According to LDA, Ga₃AlN₄ (Cm) (ε_biax = +1% in the (100) plane) has a mean atomic volume of 11 Å³ per atom.
According to PBE, cubic ReO₃ (Pm3̄m) has a mean atomic volume of 13 Å³ per atom. In experiments on it, the volume is 13.02 Å³/atom (diffraction).
At the PBEsol level, TiTa₂V₅C₄ (P3m1) (ε_biax = -4.5% in the (0001) plane) shows a mean atomic volume of 11 Å³ per atom.
At the r2SCAN level, SrBi₂ (Cmcm) shows a mean atomic volume of 34 Å³ per atom.
At the MACE-MPA-0 (machine-learned potential) level, kesterite Cu2ZnSnSe4 (I-4) (at 1 GPa) shows a mean atomic volume of 24 Å³ per atom. As measured, Cu2ZnSnSe4 (I-42m) at ambient pressure has a volume of 22.93 Å³/atom (diffraction).
At the GFN1-xTB (tight binding) level, alpha-Si₃N₄ (ε_biax = +0.8% in the (101̄0) plane) shows a mean atomic volume of 12 Å³ per atom. Experiment gives unstrained Si3N4 (P31c) a volume of 10.49 Å³/atom (diffraction).
According to MACE-MPA-0 (machine-learned potential), Cd2SSe (P3m1) (-1.5% biaxial strain in the (0001) plane) has a mean atomic volume of 28 Å³ per atom.
According to MACE-MPA-0 (machine-learned potential), TiMoN₂ (R3̄m) has a mean atomic volume of 10 Å³ per atom.
According to SevenNet-l3i5+D3(BJ) (machine-learned potential), Cu₂InAlO₄ (Imm2) (ε_biax = -1% in the (100) plane) has a mean atomic volume of 12 Å³ per atom.
According to PBEsol, CsCl-type CoFe (ε_biax = -1.2% in the (001) plane) has a mean atomic volume of 11 Å³ per atom. In the lab, unstrained CoFe (Pm-3m) shows a volume of 11.66 Å³/atom (diffraction).
According to PBE+SOC, TiPdSi (F4̄3m) has a mean atomic volume of 17 Å³ per atom.
At the PBE level, K₂MgCrF₆ (I4/mmm) (at 10 GPa) shows a mean atomic volume of 13 Å³ per atom.
At the PET-OMat-S (machine-learned potential) level, ThCoAl₄ (Cmcm) shows a mean atomic volume of 18 Å³ per atom.
At the PBE level, Hf₅Al₂C₃ (R3̄m) (at 8 GPa) shows a mean atomic volume of 15 Å³ per atom.
According to PBEsol, LiCuIn₂Se₄ (I4̄) (ε_biax = -0.5% in the (001) plane) has a mean atomic volume of 25 Å³ per atom.
According to r2SCAN, Al4Zr2C5 (R-3m) (-0.75% biaxial strain in the (0001) plane) has a mean atomic volume of 12 Å³ per atom. In the lab, unstrained Al4Zr2C5 (R3m) shows a volume of 11.86 Å³/atom (diffraction).